DFT-r2SCAN predicts that YbB6 in Pm-3m has a net spin moment of 0.00 Bohr magnetons per atom.

PBE+U gives VLiPO4 in Cmcm a calculated smallest valence-to-conduction band separation at the same k-point of 3.20 eV.

r2SCAN+U+rVV10 gives MnSeO4 in Cmcm a volume per atom of 12.9 Å³/atom. In experiments on MnSeO4 (Pnma), the volume is 13.39 Å³/atom (diffraction).

r2SCAN+rVV10 predicts that Ag2CdSe2 in P21 has a net spin moment of 0.00 Bohr magnetons per atom.

a fit to the RPA's screening (on r2SCAN's bands) predicts that SnAs2O7 in C2 has an inverse screening length μ of 1.38 Å⁻¹.

DFT-r2SCAN predicts that RuAlSrO5 in C2/c has an E_form of -2.37 eV/atom.

PBE0 predicts that WBaO4 in I-4 has a calculated band gap of 7.29 eV.

DFT-r2SCAN gives Au3Cu4 in R-3m a G of 29 GPa and a Young modulus of 80 GPa.

r2SCAN, from the elastic constants predicts that cubic SnCa2 in Fm-3m has a longitudinal elastic wave velocity of the polycrystalline aggregate of 4.57 km s⁻¹, a vt (polycrystal) of 2.75 km s⁻¹ and an elastic Debye temperature of 274 K.

DFT-HSE06 gives AlLuCs2O4 in P2_1 a calculated band gap of 5.12 eV.

DFT-PBE predicts that Al2RhSr in Cmcm has an E_form of -0.62 eV/atom.

DFT-r2SCAN gives ThUBiN in P4/nmm a largest atomic magnetic moment of 2.21 μ_B, a saturation magnetisation μ_0M_s of 0.00 T, an abs((N_↑ − N_↓)/(N_↑ + N_↓)) at EF of 0.0 % and an energy of the lowest non-ferromagnetic order relative to the ferromagnetic state of -7 meV per magnetic atom.

DFT-r2SCAN predicts that RuCsSiO5 in P4/nmm has a net spin moment of 0.00 Bohr magnetons per atom.

r2SCAN+U+rVV10 gives MnBe2I6 in C2/m an E_form of -0.65 eV/atom.

r2SCAN+U gives CrAgNaF6 in C2/c a net spin moment of 0.22 Bohr magnetons per atom.

DFT-r2SCAN gives Pt3Ca in Pm-3m a calculated density of 15.43 g/cm³, a cohesion energy of 5.41 eV/atom and a DOS at EF of 1.003 per eV per atom.